## Li2TaNbO6 [R3], neutral Li vacancy (site 1 of 2), 40-atom cell, from the pure elements
SevenNet-0 (machine-learned potential) results
formation energy E_f: 4.32 eV

## In3La [Pm-3m, cubic], (111) face, 13.9-Å-thick slab
PET-OMAD-S (machine-learned potential) results
surface energy per unit area: 0.64 J m-2

## Cu4PtY [F-43m, cubic], neutral missing platinum atom (VPt), 24-atom supercell, elemental reference states
PBE+rVV10L results
remark: doubtful: it includes the strain energy of another functional's geometry
formation energy E_f: 2.51 eV

## CsCl-type RbBr [Pm-3m, cubic], (110) face, 11.5-Å-thick slab
HSE06 hybrid DFT results
calculated direct gap Eg,dir: 4.729 eV
experiment: bulk RbBr (rocksalt, Fm-3m): band gap 7.4 eV

## HfO2 [Pca21, orthorhombic], niobium at the hafnium position (NbHf), 1 in every 8 substituted
r2SCAN meta-GGA results
remark: doubtful: it includes the strain energy of another functional's geometry
ΔE_sub: 3.54 eV

## NbC [P63/mmc], (10-10) surface, 5.4 Å film
GGA-PBE results
density of states N(E) averaged over approximately EF ± 0.2 eV: 0.458 states/eV per atom

## 4H-PbI2, free-standing 2D crystal, layer count 1
PBE+D3(BJ) results
calculated VBM–CBM gap: 2.59 eV
experiment: PbI2 (P63mc): optical gap 2.58 eV (nanostructure, 3 layers, 3 nm, 4 K, exciton photoluminescence peak wavelength)

## MoWSTe3 [P3m1, trigonal], bismuth at the molybdenum position (BiMo), 1 in every 4 substituted
rVV10 results
ΔE_sub: 3.17 eV